Simulation summary

formula	symmetry	system	method	remark	cell volume per atom [Å³/atom]	expt.
trigonal Ag2CuAl	#156	-1.6% uniaxial strain parallel to [11-20]	PET-MAD-S 1.6 (machine-learned potential)	-	15	-
trigonal TaNbC	#156	ordered, space group P3m1, 40% unlike pairs	GGA-PBE	-	14	-
orthorhombic Hf2ZrTiO8	#25	(001) biaxial strain, ε = +1%	GGA-PBEsol	-	20	-
trigonal MnFe2CuGe2	#156	-	GGA-PBEsol	-	12	-
Pb3Ta2O8	C2	-	PBE+U	doubtful: it relaxed to a cell whose proportions differ from the given one's by over 8%	17	-
hexagonal WAl3N4	#187	-	MACE-MPA-0 (machine-learned potential)	-	9	-
tetragonal HfTiN2	#123	-	r2SCAN+rVV10	-	11	-
PbHgS2	I4/mcm	-	LDA	-	22	-
orthorhombic Ba2SrTi3O9	#65	+0.8% uniaxial strain parallel to [100]	rigid-ion Morse (force field)	-	13	-
CdZnTe2	P3m1	-	PBEsol+D3	-	30	-
CdHg2Zn3Se6	Cm	-	Stillinger-Weber (force field)	-	25	-
TiO2	P42/nmc	-	PBEsol+U	-	10	TiO2 (P42/mnm): volume = 10.40 Å³/atom (diffraction)
rhombohedral ScGaAl2O6	#146	-	MACE-MPA-0 (machine-learned potential)	-	10	-
tetragonal plumbous fluoride (PbF2)	#92	-	PET-MAD-S 1.6 (machine-learned potential)	-	18	PbF2 (Fm-3m): volume = 17.38 Å³/atom (diffraction)
hexagonal TiNbAlC	#186	-	GGA-PBEsol	-	14	-
orthorhombic Cu6GaPb	#25	-3% uniaxial strain parallel to [100]	PET-OMat-S (machine-learned potential)	-	14	-
trigonal ZrTiVN3	#164	ordered, space group P-3m1, 0% unlike pairs	PET-OMAD-S (machine-learned potential)	-	10	-
cubic YAl3N4	#221	-	GGA-PBEsol	-	10	-
trigonal HfSeS	#164	(0001) biaxial strain, ε = -1.5%	PET-OMat-S+D3(BJ) (machine-learned potential)	-	22	-
rhombohedral NaAgFBr	#160	-	GGA-PBEsol	-	19	-
HgPbSTe	R3m	-	PET-OMAD-S (machine-learned potential)	-	26	-
trigonal CNb2	#164	-	GGA-PBE	-	14	-
cubic Ag3Pt	#221	(001) biaxial strain, ε = +1.5%	PW91	-	17	-
orthorhombic Au3Ag3Sn2	#25	-	revPBE	-	21	-
tetragonal Mg2SnSiN4	#82	+0.75% uniaxial strain parallel to [100]	GGA-PBE	-	13	-
Y2O2Te	I4/mmm	-	r²SCAN	-	19	-
orthorhombic TeTiO4	#65	-	PET-MAD-S 1.6 (machine-learned potential)	-	12	-
GdSn3	P4/mmm	-	r²SCAN	-	26	GdSn3 (Pm-3m): volume = 25.46 Å³/atom (diffraction)
orthorhombic PtCuAl4	#65	-	GGA-PBE	-	17	-
cubic ZrNbF6	#225	(111) biaxial strain, ε = +1%	PW91	-	18	-
orthorhombic In4PAs2Sb	#25	(001) biaxial strain, ε = +1.2%	LDA	-	29	-
hexagonal Rh5Ni	#187	-	GGA-PBEsol	-	13	-